Computed values

| formula | space group | system | functional | result | measured |
|---|---|---|---|---|---|
| ZrV3O8 | C2/m | - | r2SCAN+rVV10 | density of states within about 0.4 eV of the Fermi energy 0.376 states/eV per atom; spin polarization near the Fermi level 99.28 %; highest spin magnetic moment among all atomic sites 1.122 μ_B | - |
| trigonal S | P3₂21, trigonal | - | PBE+D3(BJ) | average volume per atom 23.8 Å^3/atom | S (Fddd): volume 25.76 Å³/atom (298 K, diffraction) |
| In2Ga2SeTe3 | Fmm2 | - | HSEsol | theoretical band-gap energy 0.00 eV | - |
| monoclinic Ni₅Ge₃ | C2/c, monoclinic | [001] axis strained uniaxially by +2% | PET-OMAD-S (machine-learned potential) | average volume per atom 12.0 Å^3/atom | - |